beta-PbO2 [P42/mnm] by HSE06, corrected for spin-orbit coupling => ΔEf -0.66 eV atom⁻¹ [measured: formation enthalpy -274.5 kJ/mol (PbO2-I, powder, 298 K, reaction calorimetry)]
AlB2-type B2Ti by r2SCAN+D4 => ΔEf -1.16 eV atom⁻¹ [measured: formation enthalpy -71 kcal/mol (C32, hexagonal)]
Cl4Cs2Hg [Pnma] by r²SCAN => ΔEf -1.67 eV atom⁻¹
K2Mn(SO4)2·2H2O [P-1] by BLYP => ΔEf -1.42 eV atom⁻¹ [measured: K2Mn(SO4)2(H2O)2 (phase not stated): formation enthalpy -743.7 kcal/mol (298 K)]
Ba3O15Sr2Ti5 [C2/m] by revTPSS => ΔEf -3.20 eV atom⁻¹
strontianite (CO3Sr) by MACE-MPA-0 (a learned potential that was trained on PBE), at its own relaxed structure and not DFT's => ΔEf -2.23 eV atom⁻¹ [measured: formation enthalpy -1220.1 kJ/mol (298 K)]
trippkeite As2CuO4 by SCAN => ΔEf -1.16 eV atom⁻¹
delafossite AlCuO2 [R-3m] by r2SCAN+D4 => ΔEf -2.32 eV atom⁻¹
B2 AlNi by r2SCAN0 => ΔEf -0.68 eV atom⁻¹ [measured: formation enthalpy -118.4 kJ/mol (cubic, 298 K)]
BiO(IO3) [Pca21] by vdW-DF3-opt2 => ΔEf -0.91 eV atom⁻¹
orthorhombic CaCl2 [Pnnm] by r²SCAN => ΔEf -2.73 eV atom⁻¹ [measured: formation enthalpy -795.7 kJ/mol, or -2.749 eV/atom (298 K, experimental value from the JANAF tables)]
BH4K [P42/nmc] by r2SCAN+D3 => ΔEf -0.47 eV atom⁻¹ [measured: BH4K (Fm-3m): formation enthalpy -227.4 kJ/mol, or -0.3928 eV/atom (298 K)]
eulytine (Bi4O12Si3) by r²SCAN => ΔEf -2.18 eV atom⁻¹
M'-YTaO4 [P2/c] by RPBE => ΔEf -3.09 eV atom⁻¹ [measured: formation enthalpy -3.571 eV/atom (M' monoclinic, powder, 298 K, oxide melt solution calorimetry with literature oxide enthalpies)]
SmCrO3 [Pnma] by revTPSS => ΔEf -2.85 eV atom⁻¹
KTaO3 [Pm-3m] by HSEsol => ΔEf -2.82 eV atom⁻¹ [measured: formation enthalpy -1408 kJ/mol (perovskite, powder, calorimetry)]